Computed values

CFKO3Sr(11-20) slab in P-6m2, 10.5 Å film; r2SCAN; VBM depth below vacuum 5.71 eV
CdPb3Te4(11-20) slab in R-3m, 9.0 Å film; PBEsol; VBM depth below vacuum 4.81 eV
As2GaIn3Sb2(010) slab in Cm, 11.0 Å film; r2SCAN; VBM depth below vacuum 4.90 eV
Ge2Si3Sn(100) slab in Imm2, 4.0 Å film, hydrogen-capped; PBEsol; VBM depth below vacuum 4.74 eV
PbSe2Sn(100) slab in P4/nmm, 8.7 Å film; PBEsol; VBM depth below vacuum 4.38 eV
rutile titanium dioxide(101) slab in P42/mnm, 9.9 Å film; LDA; VBM depth below vacuum 7.06 eV [observed: TiO2 (P42/mnm): ionisation energy = 7.67 eV (single crystal, (110) face, UPS work function plus XPS valence-band edge)]
alpha-quartz silica(0001) slab, 9.2 Å film; PBE+D3; VBM depth below vacuum 8.48 eV [observed: SiO2 (amorphous): ionisation energy = 9.4 eV]
STeW in R3m, two-dimensional structure, 2 layers; SCAN (remark: doubtful); VBM depth below vacuum 3.19 eV
Al2Ga2P2AsSb in Cm, (010) surface, 8.0 Å film; PBEsol; VBM depth below vacuum 5.19 eV
Al6As3P2Sb(10-10) slab in P31m, 18.1 Å film; PBEsol; VBM depth below vacuum 5.29 eV
InScS3 in P63/mmc, (10-10) surface, 14.4 Å film; LDA; VBM depth below vacuum 5.80 eV
GeO4Si(100) slab in Cmmm, 12.3 Å film; r2SCAN; VBM depth below vacuum 8.42 eV
HgZnF4, (100) film, about 10 Å thick ({110} on the underlying tetragonal axes), with H for the outermost F; LDA; VBM depth below vacuum 5.91 eV
Ca3H2Sn(110) slab in Cmcm, 20.7 Å film; PBEsol; VBM depth below vacuum 2.93 eV
Mg2SnS3 in Immm, (010) surface, 5.5 Å film; r2SCAN; VBM depth below vacuum 5.09 eV
ZnInAlO4 in R3m, (11-20) surface, 4.9 Å film; r2SCAN; VBM depth below vacuum 5.86 eV